Computed values

F2OTi (space group P4/mmm)
functional: PBEsol+DMFT
calculated energy band gap: 2.5 eV
experiment: F2OTi (cubic, Pm-3m): band gap 2.97 eV (powder, UV-Vis diffuse reflectance)

Cl3OP (space group Pmn21), under 4.5 GPa pressure
functional: evGW@r2SCAN
calculated energy band gap: 8.7 eV

MoRb4S4 (space group P-43m), shear strain of +2.4% between the [110] and [001] directions
functional: HSE06@PBE
calculated energy band gap: 1.4 eV

C5H8F4N2O (space group C2/c)
functional: DD-RSH-CAM
calculated energy band gap: 10.0 eV

InAlPSb (space group P21/m), +2% biaxial strain in the (001) plane
functional: HSE06
calculated energy band gap: 0.0 eV

Pt3S4Se6V2 (space group P3m1), (0001) biaxial strain, ε = -0.75%
functional: PBEsol+DMFT
calculated energy band gap: 0.0 eV

TeZr2 (space group Cmcm), (010) biaxial strain, ε = +1.5%
functional: HSEsol+SOC
calculated energy band gap: 0.0 eV

Hf2Si (space group I4/mcm), ε = +3% along [100], all other strain components zero
functional: SCAN
calculated energy band gap: 0.0 eV

C6Cs2N6Pt (space group P-31m)
functional: evGW@r2SCAN
calculated energy band gap: 10.4 eV

BInPSb (space group P3m1)
functional: HSE06
calculated energy band gap: 0.9 eV

Ga2Ge2S5 (space group P-3m1), (0001) biaxial strain, ε∥ = -3.6%, ε⊥ = 0
functional: HSE06
calculated energy band gap: 0.0 eV

Br4Cs2I2Sn (space group I4/mmm), in the unit cell of Cs2SnCl4I2
functional: HSE06
calculated energy band gap: 1.7 eV
experiment: Br4Cs2I2Sn (alloy, Fm-3m): band gap 1.63 eV (film, from diffuse reflectance spectra)